DFT results

When cubic Mo6NiRh (Pm-3) is calculated with LDA, the density of states within about 0.2 eV of the Fermi energy is 1.250 states/eV per atom.
When monoclinic LaGd3O6 (Pm) is calculated with MACE-MPA-0 (machine-learned potential) (remark: without LO-TO splitting), the highest optical phonon frequency at Γ is 535 cm^-1.
When scheelite-type CaMoO4 (biaxial ε_∥ = -0.5%, (001) plane) is calculated with GGA-PBE, the theoretical minimum vertical band gap is 3.336 eV. As measured, unstrained CaMoO4 (tetragonal scheelite, I41/a) has a band gap of 3.79 eV (powder, UV-vis diffuse reflectance).
When TaW3Si3Ge (Pmm2) (-2.4% biaxial strain in the (100) plane, other dimensions held) is calculated with LDA, the density of states within about 0.2 eV of the Fermi energy is 0.505 states/eV per atom.
We ran GGA-PBEsol on a 2D slab of PtTe2 and found that its lowest zone-center optical phonon frequency (negative if imaginary) is 131.7 cm^-1.
We ran GGA-PBEsol on tetragonal ordered HgS0.8Te0.2 (I-4m2) (biaxial ε_∥ = +1%, (100) plane) and found that its strain-induced change in total energy is 1.285 meV atom⁻¹ and its average in-plane normal stress (+ tensile, − compressive) is 0.784 GPa.
We ran PET-OMat-S (machine-learned potential) on monoclinic ordered RuGe0.5Si0.5 (P2_1) (uniaxial [010] strain of -0.75%) and found that its strain-induced change in total energy is 0.371 meV atom⁻¹ and its σ (uniaxial, tension positive) is -1.112 GPa.
We ran GGA-PBE on cubic Ti (Im-3m) (under 20 GPa) and found that its density of states within about 0.2 eV of the Fermi energy is 1.843 states/eV per atom and its avg. Fermi velocity v_F is 3.512 10⁵ m/s.